{"compound": "InGa5As6", "space_group": "Cm", "system": "(010) surface, thickness t = 12.4 Å", "method": "DFT (LDA)", "ionization potential [eV]": 5.12}
{"compound": "tetragonal yttrium oxide fluoride", "system": "(100) surface, thickness t = 5.7 Å", "method": "HSE06@PBE", "ionization potential [eV]": 5.92}
{"compound": "1T-hafnium(IV) sulfide", "system": "two-dimensional structure, thickness 1 layer", "method": "HSE06@PBE", "ionization potential [eV]": 6.89}
{"compound": "c-elemental silicon", "system": "(111) surface, d_slab = 15.8 Å, hydrogen termination", "method": "AM05", "ionization potential [eV]": 4.63}
{"compound": "GaAlNP", "space_group": "P3m1", "system": "(11-20) surface, 3.5 Å film", "method": "HSE03", "ionization potential [eV]": 6.08}
{"compound": "MgZn4S5", "space_group": "R3m", "system": "(11-20) surface, 7.8 Å film", "method": "DFT-r2SCAN", "ionization potential [eV]": 6.40}
{"compound": "In3Al2P2As3", "space_group": "Cm", "system": "(010) surface, 8.3 Å film", "method": "HSE06@PBE", "ionization potential [eV]": 5.68}
{"compound": "In2AsSb", "space_group": "P3m1", "system": "(11-20) surface, thickness t = 8.9 Å", "method": "PBE+D3(BJ)", "ionization potential [eV]": 4.87}
{"compound": "Pb2CdAs2", "space_group": "Cmc21", "system": "(100) surface, 9.0 Å film", "method": "DFT-PBEsol", "ionization potential [eV]": 4.24}
{"compound": "MgO", "space_group": "F-43m", "system": "(110) surface, 9.8 Å film", "measured": "MgO (Fm-3m): ionisation energy 6.7 eV (MIES)", "method": "AM05", "ionization potential [eV]": 5.23}
{"compound": "In2SeS", "system": "two-dimensional structure", "method": "HSEsol", "remark": "doubtful", "ionization potential [eV]": 6.73}
{"compound": "beta-trisilicon tetranitride", "space_group": "P6_3/m", "system": "(0001) surface, thickness t = 4.4 Å", "method": "DFT (LDA)", "ionization potential [eV]": 6.08}
{"compound": "cuprite red copper oxide", "system": "(111) surface, thickness t = 7.3 Å", "measured": "ionisation energy 5.54 eV (cuprite, simple cubic, (111) face, 300 K, photoemission with 6 eV laser light)", "method": "revPBE", "ionization potential [eV]": 4.62}
{"compound": "Li2AgBr3", "space_group": "C2/m", "system": "(010) surface, thickness t = 18.0 Å", "method": "PBE+D3(BJ)", "ionization potential [eV]": 5.74}
{"compound": "dibismuth tritelluride", "system": "Si dopant on a Bi site (SiBi) in a sheet, doped with 7.14% silicon", "method": "DFT-PBEsol", "ionization potential [eV]": 4.96}
{"compound": "ferroelectric lithium metaniobate", "space_group": "R3c", "system": "(11-20) surface, thickness t = 10.1 Å", "method": "HSE06@PBE", "ionization potential [eV]": 8.14}
{"compound": "OsRuAs4", "space_group": "P2/m", "system": "(110) surface, thickness t = 5.3 Å", "method": "DFT-PBE", "ionization potential [eV]": 4.48}
{"compound": "HfOS", "space_group": "P213", "system": "(001) surface, 11.3 Å film", "method": "DFT-PBE", "ionization potential [eV]": 5.03}
{"compound": "antifluorite dilithium oxide", "system": "(111) surface, thickness t = 13.2 Å", "method": "RPBE", "ionization potential [eV]": 3.72}
{"compound": "zircon-type hafnium(IV) silicate", "system": "(110) surface, thickness t = 9.4 Å", "method": "AM05", "ionization potential [eV]": 7.82}
{"compound": "InGa2Al2As5", "space_group": "R3m", "system": "(11-20) surface, thickness t = 8.2 Å", "method": "HSE06+D3(BJ)", "ionization potential [eV]": 5.52}
{"compound": "Al2NP", "space_group": "R3m", "system": "(11-20) surface, 5.2 Å film", "method": "DFT-PBEsol", "ionization potential [eV]": 5.22}
{"compound": "HgZnSSe", "space_group": "P3m1", "system": "(11-20) surface, thickness t = 8.0 Å", "method": "PW91", "ionization potential [eV]": 5.68}
{"compound": "titanium(IV) oxide", "system": "thin film exposing the (001) face, thickness ~9 Å, S replacing the outermost O atoms", "method": "DFT-HSE06", "ionization potential [eV]": 7.95}
{"compound": "GaAlSb2", "space_group": "R3m", "system": "(11-20) surface, thickness t = 8.8 Å", "method": "DFT-PBEsol", "ionization potential [eV]": 4.76}
{"compound": "SnSiO4", "space_group": "P-42_1m", "system": "(100) surface, thickness t = 9.1 Å", "method": "RPBE", "ionization potential [eV]": 7.14}
{"compound": "Ga3AlN4", "space_group": "Cm", "system": "(010) surface, thickness t = 4.8 Å", "method": "HSE06@PBE", "ionization potential [eV]": 6.37}
{"compound": "antifluorite dipotassium monosulfide", "system": "(111) surface, thickness t = 4.2 Å", "method": "DFT (LDA)", "ionization potential [eV]": 3.44}
{"compound": "lonsdaleite germanium", "system": "(10-10) surface, d_slab = 6.9 Å, hydrogen termination", "method": "DFT-PBEsol", "ionization potential [eV]": 4.44}
{"compound": "W2S3Se", "space_group": "Pmn21", "system": "sheet, 1 layer", "method": "r²SCAN+rVV10", "remark": "doubtful", "ionization potential [eV]": 5.94}
{"compound": "HfMoN2O2", "space_group": "C2/m", "system": "(110) surface, thickness t = 7.5 Å", "method": "DFT-PBEsol", "ionization potential [eV]": 6.72}
{"compound": "Te5Se", "space_group": "C2", "system": "(100) surface, 17.5 Å film", "method": "HSE06@PBE", "ionization potential [eV]": 5.28}